Simulation summary

crystal & space group & system & functional & remark & result & experimental value \\
\hline
wurtzite ZnO & #186 & - & PW91 & - & mean atomic volume 12.3 Å³ per atom & volume = 11.90 Å³/atom (293 K, diffraction) \\
HfZrS2Se2 & Pm & - & PBE+D3(BJ) & - & a 5.900 Å; lattice constant b 3.670 Å; lattice parameter c 6.359 Å & - \\
Ru2GeSi & Pmn21 & - & PET-OMAD-S (machine-learned potential) & - & softest optical mode frequency at q = 0 (negative if unstable) 121.2 cm⁻¹ & - \\
3R-MoSe2 & #160 & - & rev-vdW-DF2 & - & mean atomic volume 20.5 Å³ per atom & - \\
chloromagnesite (MgCl2) & - & 2D slab, 3 layers & r2SCAN+D3(BJ) & - & cleaving energy 0.21 J/m2 & - \\
HfTiN2 & P4/mmm & (110) surface, 8.8 Å film & BLYP & - & density of states N(E) averaged over approximately E_F ± 0.2 eV 0.532 states/eV per atom & - \\
Ga5P2Bi3 & #44 & Si dopant on a Ga site (Si_Ga) (next to 4 Bi), 10% Si & PBE & - & density of states N(E) averaged over approximately E_F ± 0.4 eV 0.174 states/eV per atom & - \\
Cu2BaAs2 & #139 & - & LDA & - & density of states N(E) averaged over approximately E_F ± 0.4 eV 0.434 states/eV per atom & - \\
B2 GaCo & Pm-3m & (110) surface, 12.2 Å film & WC & doubtful: it includes the strain energy of another functional's geometry & surface energy σ 1.85 J/m2 & - \\
La8O4Se7S & #1 & - & HSE06 & - & calculated E_gap 3.03 eV & - \\
ordered Mg0.75Zn0.25Se & #215 & - & WC & - & direction-averaged hole mass m_h (harmonic mean) 0.410 m_e; mixing energy relative to ZnSe and MgSe in the F-43m structure 12.54 meV per atom & - \\
PbLa2O4 & Cmcm & - & r2SCAN & - & mean atomic volume 17.9 Å³ per atom & - \\
Pt2CoFe & #47 & (110) surface plane, 4.4 Å film & PBE & doubtful & density of states N(E) averaged over approximately E_F ± 0.2 eV 1.049 states/eV per atom; spin polarization around the Fermi energy -56.21 %; maximum site-projected spin moment 3.155 μB & - \\
La2Mg17 & #194 & neutral Mg-on-La antisite defect (Mg_La) (18-fold site), 38-atom cell & PBE & - & density of states N(E) averaged over approximately E_F ± 0.4 eV 0.455 states/eV per atom & - \\
AlN & #216 & neutral N self-interstitial (N_i), 54-atom cell & r2SCAN & doubtful & calculated largest E_g near the Fermi energy 1.546 eV & undoped AlN (zincblende, F-43m): band gap = 5.34 eV \\
VWO4 & #65 & (010) surface plane, 10.3 Å film & PBE & - & mean nearest-neighbour (NN) spacing 1.943 Å; distance between the top and bottom atomic planes of the slab 9.667 Å; shortest interatomic distance d_min 1.865 Å & - \\
Pb2K2PSb & #156 & (11-20) surface plane, 4.4 Å film & HSE06@PBE & - & calculated E_gap 1.26 eV & - \\
Ta2BP & #166 & - & AM05 & - & density of states N(E) averaged over approximately E_F ± 0.4 eV 0.380 states/eV per atom & - \\
ZnK4P2 & #166 & (11-20) surface plane, 11.2 Å film & PBE & - & calculated E_gap 0.73 eV & - \\
zinc-blende CdS & F-43m & Se substituting for S, 1 in 16 & PBEsol & - & substitutional energy 0.15 eV & - \\
Ga3InTe2Se2 & #156 & Hg dopant on a Ga site (Hg_Ga) (next to 1 Ga and 3 Se), 1 in 12 & PBE+D3(BJ) & doubtful & substitutional energy 0.86 eV & - \\
NiCo2Si6 & #71 & - & PBE & - & mean atomic volume 13.0 Å³ per atom & - \\
PbSi5N8 & #166 & - & PBEsol & - & a 5.652 Å; lattice parameter c 14.27 Å & - \\
Zn2HgCdS4 & #8 & neutral Hg-on-Cd antisite defect (Hg_Cd), under +1% of biaxial strain in the (10-10) plane, 32-atom cell & HSE06@PBE & - & calculated largest E_g near the Fermi energy 1.646 eV; calculated energy separation between the highest filled and lowest empty states 1.646 eV & - \\